Calculated properties

crystal & space group & system & method & remark & result & measured \\
\hline
In2TeS & Pmn21 & -1.2% [001] uniaxial strain & PBEsol & - & ΔE vs. the undeformed cell 1.034 meV atom⁻¹; uniaxial tensile stress (negative in compression) -1.021 GPa & - \\
Sc2S & I4/mmm & - & r2SCAN & - & ρ_calc 3.847 g/cm3; mean distance to the closest neighbouring atom 2.682 Å; unit-cell parameter a 3.773 Å; c lattice constant 14.80 Å; S-site bond length averaged over the 9 nearest neighbours 2.749 Å & - \\
MnPbSeTe & P4mm & - & r2SCAN+rVV10 & not the ground state & heat of formation -0.6 eV/atom & - \\
OsBaO3 & Pm-3m & at a pressure of 8 GPa & CHGNet 0.3.0 (machine-learned potential) & - & mean atomic volume 13 Å³/atom & - \\
wolframite-type ScNbO4 & P2/c & +2% biaxial strain in the (001) plane & HSE06 & - & theoretical Eg 5.1 eV & unstrained ScNbO4 (monoclinic wolframite-type, P2/c): band gap = 4.8 eV (powder, UV-vis diffuse reflectance) \\
Cs2TeCl4I2 & I4/mmm & - & r2SCAN & - & lowest zone-center optical phonon frequency (negative if imaginary) 13.80 cm⁻¹; one-third of the trace of the high-frequency dielectric tensor 3.789; zero-frequency electronic refractive index (directional average) 1.947; birefringence n∥ − n⊥ relative to the optic axis 0.295 & - \\
SrMg2SbBi & P3m1 & - & PET-OMAD-S (machine-learned potential) & - & mean atomic volume 30 Å³/atom & - \\
Al3GaP3Sb & Amm2 & - & r2SCAN+SOC & - & mean atomic volume 22 Å³/atom & - \\
Zn4SeTe3 & I-42m & - & r2SCAN & - & heat of formation -0.6 eV/atom & - \\
wurtzite magnesium telluride & P63mc & - & HSE06 & without LO-TO splitting & maximum zone-center phonon frequency (no LO-TO splitting) 264 cm⁻¹ & - \\
θ-Al2O3 & C2/m & - & r2SCAN & - & lowest zone-center optical phonon frequency (negative if imaginary) 201.2 cm⁻¹; mean κ_lat (T = 300 K) 39.52 W/m-K; κl,avg (300 K, no isotope scattering) 39.59 W/m-K & Al2O3 (sapphire (α), R-3c): thermal conductivity = 30 W/(m K) (300 K) \\
Ca3Mg & P-6m2 & - & r2SCAN+D3(BJ) & - & density of states within about 0.2 eV of the Fermi energy 1.143 states/eV per atom & - \\
Sr2STe & P4/mmm & at the lattice parameters of Ba2STe & PBEsol & without LO-TO splitting & maximum zone-center phonon frequency (no LO-TO splitting) 128 cm⁻¹ & - \\
Mg4HgS2Se3 & R3m & +3.6% shear strain between [11-20] and [0001] & PBEsol & - & lowest zone-center optical phonon frequency (negative if imaginary) 20.62 cm⁻¹ & - \\
Al4PAs3 & Pmm2 & - & r2SCAN & doubtful & directionally averaged hole effective mass (harmonic mean) 0.323 m_0 & - \\
CsRbLi2HfSe4 & P2 & - & PET-MAD-S 1.6 (machine-learned potential) & - & Voigt–Reuss–Hill shear modulus 10.31 GPa; Hill-averaged Young's modulus 25.94 GPa; highest Γ-point phonon frequency of the simulation cell 393.9 cm⁻¹; isotropic Poisson ratio (VRH) 0.258; longitudinal wave velocity of the polycrystalline aggregate 2.695 km/s; aggregate shear-wave velocity VS 1.540 km/s & - \\
AlCo4Nb & F-43m & +0.75% [001] uniaxial strain & SG4 & - & theoretical Eg 0.0 eV & - \\
Sn2Si8GeC & Cm & - & r2SCAN & - & mean atomic volume 21 Å³/atom & - \\
BiYK2Se2S2 & P2/m & - & HSE06 & - & mean atomic volume 28 Å³/atom & - \\
BaMg3Te4 & P63/mmc & - & SevenNet-0 (machine-learned potential) & - & bulk elastic modulus 42 GPa & - \\
Hf4CB3 & P4/mmm & - & PBEsol & - & mean atomic volume 13 Å³/atom & - \\
MoTe2 & P-6m2 & +3% biaxial strain in the (0001) plane & PBEsol+DMFT & - & maximum dynamically screened moment of a d shell in the paramagnetic state 0.048 Bohr magnetons; largest unscreened (instantaneous) d-shell local moment 1.806 Bohr magnetons & - \\
HfZrAuAg & P4mm & - & PET-MAD-S 1.6 (machine-learned potential) & - & Voigt–Reuss–Hill shear modulus 54.11 GPa; Hill-averaged Young's modulus 140.5 GPa; C11 157.6 GPa; C12 103.0 GPa; C13 89.47 GPa; C33 164.8 GPa & - \\
TiIr4Al5 & P4/mmm & - & HSE06 & - & theoretical Eg 0.0 eV & - \\